DFT results

Formula  Symmetry  System  Theory  Remark  Result  experiment
Cd1 Pb3 S6 Sn2  Amm2, #38  -  rSCAN  -  calculated E_g (direct) 0.288 eV  -
ordered PbHf₀.₅Ti₀.₅O₃  Cm, #8  -  SCAN+rVV10  -  m_e* 0.38 m0  -
Cl6 Hg1 Pt1  C2/m, #12  -  r2SCAN+D3(BJ)  -  ΔE_f -0.7 eV/atom  -
Al1 Cu2 Ni1  P4/mmm, #123  -  GGA-PBEsol  -  mean atomic volume 12 Å3/atom  -
Al1 Cu2 Zr1  P6₃/mmc, #194  -  MACE-MPA-0 (machine-learned potential)  without LO-TO splitting  top zone-centre optical mode 301 1/cm  -
Ga2 Ir1  Immm, #71  -  RPA@r2SCAN  -  ΔE_f -0.4 eV/atom  -
Ag1 Ni2 Sn1  P6₃/mmc, #194  keeping the Ni₂InSn lattice  GGA-PBEsol  -  average DOS within approximately ±0.2 eV of the Fermi level 0.662 states/eV per atom  -
Li2CO3  P63/mcm  -  r²SCAN  -  calculated E_g (direct) 4.831 eV  Li2CO3 (C2/c): optical gap = 7.5 eV (roughly, between 7.1 and 7.6 eV by the onset's assumed shape, at 295 K, by reflection electron energy loss spectroscopy)
Al  P6/mmm, #191  -  r2SCAN+SOC  -  mean atomic volume 16 Å3/atom  Al (Fm-3m): volume = 16.60 Å³/atom (diffraction)
Au4 In1 Y1  Cmmm, #65  -  r²SCAN  -  electrical resistivity at 300 K 23 μΩ·cm  -
Be1 Se1 Te4 Zn4  Imm2, #44  (100) in-plane biaxial strain of +0.5%  r²SCAN  -  lattice parameter a 4.183 angstrom; unit cell dimension b 4.217 angstrom; unit cell dimension c 29.85 angstrom; mass per unit volume 5.423 g/cm3; mean nearest-neighbour distance 2.550 angstrom; minimum first-shell distance around Zn 2.499 angstrom  -
Ga5 In2 P6 Sb1  R3m, #160  -  r²SCAN  -  directional harmonic mean hole mass ⟨1/m_h*⟩⁻¹ 0.195 m0  -